DFT results

* B2 RhY: DFT-LDA (remark: doubtful) mean density of states in a window of roughly ±0.2 eV centred on E_F 0.518 states/eV per atom, ⟨v_F⟩ 4.891 10⁵ m/s
* CaI2 (Pnnm): PET-OMAD-S (machine-learned potential) compression modulus 18 GPa
* zinc-blende GaSb (F-43m), +2% biaxial strain in the (001) plane, other dimensions held: DFT (PBE) (remark: without LO-TO splitting) ω_max(Γ) 208 cm⁻¹ [observed: GaSb (F-43m): highest zone-centre phonon = 226 cm⁻¹ (by Raman scattering, on a bulk sample)]
* gamma-ZrH (P42/mmc), +1.5% shear strain between [001] and [100]: revPBE mean density of states in a window of roughly ±0.2 eV centred on E_F 0.539 states/eV per atom, ⟨v_F⟩ 3.077 10⁵ m/s, strain energy 0.464 meV atom⁻¹, shear stress component 0.736 GPa
* B2AsSb (R3m, rhombohedral), uniaxially strained by +1.5% along [0001]: DFT-LDA harmonic mean of the directional hole effective masses 0.238 m_0, strain energy 3.062 meV atom⁻¹, uniaxial normal stress (compression negative) 4.219 GPa
* CuAu-ordered GaAlN2, +2.4% (001) biaxial strain, out-of-plane dimension fixed: DFT (PBE) electron effective mass 0.23 m_0
* MoAlN2 (P3m1, trigonal): r2SCAN meta-GGA mean density of states in a window of roughly ±0.2 eV centred on E_F 0.736 states/eV per atom, ⟨v_F⟩ 2.351 10⁵ m/s, intraband plasma frequency ω_p (isotropic average) 3.582 eV, Drude plasma frequency for light polarized in the basal plane 3.570 eV, Drude ħω_p (c-axis component) 3.607 eV, direction-averaged ρλ 10.81 10⁻¹⁶ Ω m²
* AlRh (R-3m, rhombohedral): DFT (PBEsol) calculated energy gap 0.00 eV
* CoAgAl2 (Fm-3m, cubic): r2SCAN meta-GGA elastic stiffness constant C44 84.68 GPa, intraband plasma frequency ω_p (isotropic average) 6.052 eV, direction-averaged ρλ 8.422 10⁻¹⁶ Ω m², isotropic Poisson ratio (VRH) 0.353, longitudinal sound velocity v_l (polycrystalline) 5.635 km s⁻¹, polycrystalline transverse sound velocity 2.683 km s⁻¹
* Nb3CN2 (I4/mmm, tetragonal): DFT (PBEsol) volume 10.7 Å3/atom
* 3C-SiC (F-43m), -2.4% biaxial strain in the (001) plane: revTPSS strain energy 16.88 meV atom⁻¹, average in-plane stress (σ_xx + σ_yy)/2 (tensile > 0) -11.18 GPa
* KScTe2 (R-3m): DFT (PBEsol) (remark: without LO-TO splitting) ω_max(Γ) 237 cm⁻¹
* Rb (Im-3m): DFT (PBE) mean density of states in a window of roughly ±0.2 eV centred on E_F 0.892 states/eV per atom, ⟨v_F⟩ 7.283 10⁵ m/s, intraband plasma frequency ω_p (isotropic average) 3.812 eV, direction-averaged ρλ 24.71 10⁻¹⁶ Ω m² [observed: plasma energy = 3.65 eV (from optical plasma edge, core polarisation neglected)]
* B2 YMg: PET-OMAD-S (machine-learned potential) volume 26.5 Å3/atom [observed: volume = 27.37 Å³/atom (diffraction)]
* TiWTaC (P-6m2): DFT (PBEsol) calculated energy gap 0.00 eV
* YRu2Si2 (I4/mmm): DFT (PBEsol) bulk resistivity at room temperature 15.2 μΩ-cm